First-principles data

HSE06 with spin-orbit coupling predicts that In(OH)₃ (indium hydroxide) (R-3) (using the r²SCAN-relaxed structure) has a computed minimum direct band gap of 4.75 eV. Measurements on In(OH)3 (Im-3) find a band gap of 5.15 eV.

HSE06+D3 gives Cu3Au-type ScPt₃ a magnetization M of 0.1 μB per atom.

B3LYP predicts that KI (Fm-3m) (on the r2SCAN+rVV10 structure) has a computed minimum direct band gap of 5.39 eV. When it is measured, the band gap is 6.2 eV (B1 (NaCl-type)).

AM05 gives Mg2Pb (Fm-3m) an average volume per atom of 27 Å³/atom. In the lab, Mg2Pb (Fm-3m) shows a volume of 26.62 Å³/atom (diffraction).

vdW-DF2 predicts that LuFe₂O₄ (R-3m) has a μ_spin(Fe) of 3.37 Bohr magnetons.

revPBE+D3 gives BaCuSeF (P4/nmm) a formation energy of -2.0 eV atom⁻¹.

PBE+D3 predicts that B2 MgAg has an average volume per atom of 17 Å³/atom. When MgAg (Pm-3m) is measured, the volume is 16.85 Å³/atom (diffraction).

rVV10 gives CePt (Cmcm) an a of 3.903 Å, a lattice constant b of 11.243 Å and a length of lattice vector c of 4.488 Å. As measured, CePt (Cmcm) has a = 3.884, b = 10.845, c = 4.516 Å (diffraction, on the paper's own axes).

revPBE+D3 gives CoB (cobalt monoboride) (Pnma) a μ_spin(Co) of 0.00 Bohr magnetons.

vdW-DF2 predicts that GdRh2 (Fd-3m) has an a of 7.784 Å. As measured, GdRh2 (Fd-3m) has a = 7.47 Å (MgCu2 type, Rh-rich sample).

r²SCAN+D3 predicts that PbBi2S4 (Pnma) has a polycrystalline shear modulus G of 20.8 GPa, an isotropic Young's modulus of 50.1 GPa, a ν (polycrystalline) of 0.204, an elastic modulus C11 of 31.2 GPa, an elastic modulus C12 of 26.9 GPa and an elastic modulus C13 of -2.5 GPa.

DFT (PBEsol) predicts that tetragonal thallium monosulfide (I4/mcm) has a formation energy of -0.2 eV atom⁻¹. In experiments on it, the formation enthalpy is -52.72 kJ/mol (298 K).